First-principles data

Formula  Symmetry  Case  Functional  Remark  Result  lab value
TiRu6Rh  Fm-3m  -  PET-OMat-S (machine-learned potential)  without LO-TO splitting  highest-frequency Γ mode without LO–TO splitting 225 cm⁻¹  -
lithium thiophosphate  I-42m, no. 121  -  r²SCAN  -  frequency of the lowest Γ-point optical mode (negative values denote imaginary frequencies) 103.8 cm⁻¹; relative permittivity εr (electronic contribution, averaged over directions) 3.917; long-wavelength refractive index n∞ averaged over polarisation directions 1.979; birefringence Δn (ne − no) 0.043  -
NiGeF6  R-3, no. 148  -  GGA-PBEsol  -  mean atomic volume 11.6 Å^3/atom  -
Rb2SnBrI3  Immm, no. 71  -  r²SCAN  -  conduction-band effective mass 0.14 m_e  -
H3BOF4  P-1, no. 2  at 3 gigapascals  r2SCAN+D3(BJ)  -  mean atomic volume 7.9 Å^3/atom  H3BOF4 (P-1) at ambient pressure: volume 9.84 Å³/atom (diffraction)
MoWB  Cmcm, no. 63  lattice parameters set to NbWB values  r2SCAN+SOC  -  DOS near EF (about ±0.2 eV) 0.403 states/eV per atom  -
Cd3Hg2S4Te  Imm2, no. 44  at 1 gigapascals  r²SCAN  -  cell parameter a 4.267 Å; unit cell dimension b 4.271 Å; unit cell dimension c 29.54 Å; volumetric mass density 6.134 g/cm3; mean nearest-neighbour distance 2.572 Å; shortest S–neighbor distance in the first coordination shell 2.541 Å  -
Ca4Si2Se7S  Pm  +1.6% biaxial strain in the (100) plane  r²SCAN  -  maximum first-shell bond length around selenium 2.293 Å; strain component in the direction normal to (100) -1.040 %  -
BaPtIn5  P4/mmm, no. 123  -  r²SCAN  -  DOS near EF (about ±0.2 eV) 0.365 states/eV per atom  -
rubidium dichloroiodide  P6_3/mmc, no. 194  -  rMS-RPBEl  -  E_f -1.13 eV/atom  RbICl2 (Pnma): formation enthalpy -491.3 kJ/mol (powder, reaction calorimetry with aqueous silver nitrate)
KSnS3  P-1, no. 2  -  GGA-PBEsol  -  transverse elastic wave velocity in the polycrystal 1.643 km/s; ΘD (elastic) 181.6 K  -
GaAl4P5  I-4  +1% biaxial strain in the (110) plane, other dimensions held  HSE06  -  theoretical Eg 2.26 eV  -